Calculated properties

Formula  Symmetry  System  Theory  Remark  Result  expt.
ditantalum pentoxide  Pmmn  (001) biaxial strain, ε = -1%  GGA-PBE  -  energy relative to the unstrained cell 4.453 meV/atom; mean in-plane stress, positive in tension -4.807 GPa  -
Sr₂CoTeO₆  I4/m  -  MACE-MPA-0 (machine-learned potential)  without LO-TO splitting  highest zone-center phonon frequency 685 cm⁻¹  Sr2CoTeO6 (P21/c): highest zone-centre phonon = 753 cm⁻¹ (powder, 295 K, unpolarised Raman scattering)